crystal  space group  system  method  remark  result  experimental value
caesium tin chloride  Pm-3m  at the lattice parameters of CsSnBr3  hybrid DFT (HSE06)  -  calculated smallest direct gap 2.084 eV  unstrained CsSnCl3 (cubic perovskite, Pm-3m): band gap 2.83 eV (powder, 300 K, UV-visible diffuse reflectance)
BaCd2Sb2  P-3m1  -  DFT (PBE)  -  volume 34 Å³ per atom  -
BiBaO2Cl  Cmcm  -  DFT (PBEsol)  -  volume 22 Å³ per atom  -
ordered Sn0.4Ge0.2Si0.4  R3m  (0001) in-plane biaxial strain of +2%, no out-of-plane cell relaxation  GFN1-xTB (tight binding)  -  energy relative to the unstrained cell 9.032 meV/atom; mean in-plane stress, positive in tension 2.593 GPa  -
Re3WO12  Pmm2  -  rVV10  -  lattice constant a 3.793 Å; lattice constant b 3.815 Å; lattice constant c 13.98 Å; density 7.669 g/cm³; mean distance to the nearest neighbour 1.833 Å  -
CrZrN2  P-3m1  -  HSEsol  not the ground state  net magnetic moment 0.6 μB per atom  -
ordered Ba1.5Sr1.5GeS  P-4m2  -  PET-OMat-S (machine-learned potential)  without LO-TO splitting  highest zone-center phonon frequency 277 cm⁻¹  -
cubic perovskite potassium metaniobate  -  +2.25% (001) biaxial strain  DFT (PBEsol)  -  volume 13 Å³ per atom  unstrained KNbO3 (P4mm): volume 12.98 Å³/atom (diffraction)